| Formula | Space group | Case | Functional | Result | measured |
|---|---|---|---|---|---|
| Nb2RuPd3Si4 | P-4m2 | at 15 GPa | MS-PBEl | reflectance at 589 nm 54.74 %; refractive index at 589 nm 3.927; imaginary part of the refractive index at 589 nm 3.230; refractive index at 193 nm 1.933; imaginary part of the refractive index at 193 nm 2.084 | - |
| Cd₃Hg₂Se₅ | Imm2, No. 44 | - | BEEF-vdW | atomic volume 31.1 A^3/atom | - |
| InCuO | P2₁/m, No. 11 | at 1.5 GPa | DFT-r2SCAN | density of states within about 0.4 eV of the Fermi energy 0.134 states/eV per atom | - |
| CdI2-type FeBr₂ | - | spins up-up-down | rVV10 | net spin moment 0.43 μB per atom | FeBr2 (P-3m1): saturation moment per atom = 1.416 μB (in a saturating field, 4.2 K, magnetization above the metamagnetic transition at 3.15 T) |
| C₆H₁₂N₃OP | R3m, No. 160 | at 4 GPa | MS1 | mh* (harmonic average over directions) 1.907 m0 | - |
| Ti₂Sn | P6₃/mmc, No. 194 | -2.4% biaxial strain in the (10-10) plane | N12 | density of states within about 0.2 eV of the Fermi energy 0.620 states/eV per atom; strain energy 18.08 meV per atom; mean in-plane stress σ∥ (positive = tensile) -6.784 GPa | - |
| Ir₇Ni₃ | C2/m, No. 12 | +1.5% biaxial strain in the (001) plane | SevenNet-0 (machine-learned potential) | strain energy 6.845 meV per atom; mean in-plane stress σ∥ (positive = tensile) 5.332 GPa | - |
| MgCdHgS₃ | C222, No. 21 | - | DFT-r2SCAN | atomic volume 24.7 A^3/atom | - |